Compound & Symmetry & Functional & V/N [Å^3/atom] & experiment \\
\hline
cubic Li$_{2}$RhGa & F$\bar{4}$3m & r²SCAN & 13.1 & volume = 13.72 Å³/atom (diffraction) \\
tetragonal Pb$_{2}$RuO$_{5}$ & I4mm & r2SCAN+rVV10 & 17.5 & - \\